According to PBE+SOC, S (P3121) has a volume of 34.8 Å³/atom. Experiment gives S (Fddd) a volume of 25.52 Å³/atom (diffraction). According to PET-OMat-S (machine-learned potential), a 2D sheet of ordered AlSe<sub>0.5</sub>S<sub>0.5</sub> has an energy of formation of -0.79 eV/atom. According to vdW-DF-cx, cubic LaAuCdCu (F-43m, #216) (external pressure of 6 GPa) has a density of states within about 0.2 eV of the Fermi level of 0.836 states/eV per atom and a mean Fermi velocity of 4.703 10⁵ m/s. According to DFT-PBEsol, hexagonal close-packed Ti has a resistivity times mean free path, ρλ (along c) of 10.24 10⁻¹⁶ Ω m². According to DFT-r2SCAN, AgCuAu2Sn2 (Cmcm) (-1.2% biaxial strain in the (001) plane) (remark: doubtful) has an energy relative to the unstrained cell of 2.840 meV/atom. According to HSE06@PBE, rhombohedral Rh<sub>2</sub>O<sub>3</sub> (R-3c, #167) (+1.6% biaxial (0001) strain at constant perpendicular cell length) has a calculated band gap of 1.82 eV. As measured, unstrained Rh2O3 (I, R-3c) has a band gap of 1.4 eV. According to DFT-PBEsol, monoclinic CoAu<sub>2</sub>Cu (C2/m, #12) (+2% biaxial strain parallel to (100)) has a calculated band gap of 0.00 eV. According to optB88-vdW, trigonal AuCuSn<sub>2</sub> (P3m1, #156) (-1.2% biaxial strain parallel to (0001)) has a density of states within about 0.4 eV of the Fermi level of 0.345 states/eV per atom, an energy relative to the unstrained cell of 2.966 meV/atom and a mean in-plane stress, positive in tension of -1.615 GPa.